Crystal; Symmetry; Case; Theory; Remark; Result; observed
InAl₅N₆; Cm, no. 8; -; PBEsol; doubtful; hole mass (harmonic mean over directions) 0.968 m_e; -
WMo₂S₆; Cm, no. 8; -; vdW-DF2; doubtful; mean electron mass 0.63 m_e; -
cubic potassium hexafluorosilicate; Fm3̄m, no. 225; -; PBE; -; "lattice constant a 8.283 Å; density 2.574 g/cm³; mean distance to the nearest neighbour 1.991 Å; shortest distance from Si to its first shell of neighbours 1.717 Å; longest distance from Si to its first shell of neighbours 1.717 Å"; a = 8.19 Å (J1_1 (K2PtCl6 type), diffraction), density 2.67 g/cm³ (hieratite, cubic, specific gravity of mineral)
Li₂NbAsO₆; R3̄, no. 148; -; PBE; -; energy of formation -2.03 eV/atom; -
Pb2FeH6; Fm-3m; -; PBE; -; "shear modulus (Hill average) 9.29 GPa; Young's modulus (Hill average) 26.32 GPa; elastic constant C11 94.13 GPa; elastic constant C12 32.18 GPa; elastic constant C44 2.85 GPa"; -
LaYO₃ (lanthanum yttrium oxide); P3̄m1, no. 164; -0.8% biaxial strain in the (0001) plane; PET-OMAD-S (machine-learned potential); -; "energy relative to the unstrained cell 8.791 meV/atom; mean in-plane stress, positive in tension 3.376 GPa"; -
zinc-blende BP; F-43m; +2.25% biaxial strain in the (001) plane; r2SCAN+D3(BJ)-ATM; -; static permittivity 8.8; unstrained BP (F-43m): static permittivity 11
hcp technetium; P6₃/mmc, no. 194; at 10 GPa; SCAN; -; "density of states within about 0.2 eV of the Fermi level 0.917 states/eV per atom; mean Fermi velocity 5.670 10⁵ m/s"; -
ScGa₂AlN₄; P3m1, no. 156; at 16 GPa; HSE06; -; theoretical band gap 4.17 eV; -
zinc-blende SiGe; F4̄3m, no. 216; +1.5% biaxial strain in the (001) plane; PBE; without LO-TO splitting; top optical phonon 394 cm-1; Si0.5Ge0.5 (diamond-type random alloy, Fd-3m): highest zone-centre phonon 490 cm⁻¹ (film, 300 K, Raman scattering)
CuInTe₂ (copper indium telluride); P3m1, no. 156; -; PBE; -; bulk modulus 41 GPa; CuInTe2 (I-42d): bulk modulus 36 GPa
Fe₂PtNi; Cmmm, no. 65; +3% biaxial strain in the (010) plane; LDA; -; volume 12.2 Å³/atom; -